Br1 La1 Po1 (space group Pnma) / r²SCAN+rVV10 / average volume per atom: 31.5 A^3/atom
VIr (space group Cmmm) / r²SCAN / average volume per atom: 13.7 A^3/atom; vs experiment: VIr (P4/mmm): volume = 14.00 Å³/atom (diffraction)
Ag1 Cu2 F8 Pd1 (space group C2/m) / r²SCAN / average volume per atom: 12.8 A^3/atom
Cu1 F6 Na1 Ni1 (space group P-31c) / r²SCAN+U / average volume per atom: 12.3 A^3/atom
Ir2 La2 Ni1 Sc1 Sn3 (space group Amm2) / r²SCAN / average volume per atom: 21.5 A^3/atom
Cr5 Ir6 Mo1 (space group Immm) / r²SCAN / average volume per atom: 13.8 A^3/atom
Ba1 Bi4 Cl2 O6 (space group I4/mmm) / r²SCAN+rVV10 / average volume per atom: 18.7 A^3/atom
Al2 Cu1 Pt1 (space group Fm-3m) / r²SCAN / average volume per atom: 13.7 A^3/atom
Cr1 H2 Mg1 O10 P2 V1 (space group P-1) / r²SCAN+U / average volume per atom: 10.3 A^3/atom
C8 F4 N2 (space group P2_12_12_1) / r²SCAN+rVV10 / average volume per atom: 12.5 A^3/atom; vs experiment: volume = 13.27 Å³/atom (100 K, diffraction)
Al9 Fe3 Sc2 (space group C2/c) / r²SCAN / average volume per atom: 15.2 A^3/atom
Na3VO3Se (space group R3c) / r²SCAN / average volume per atom: 16.6 A^3/atom
Au2 Pd5 V1 (space group I4/mmm) / r²SCAN / average volume per atom: 15.4 A^3/atom
Ir2In3 (space group P-3m1) / r²SCAN / average volume per atom: 19.4 A^3/atom
As3 Ca2 Cu4 Pd1 (space group P-4m2) / r²SCAN / average volume per atom: 17.2 A^3/atom
LaRuGe2 (space group P21/m) / r²SCAN / average volume per atom: 20.7 A^3/atom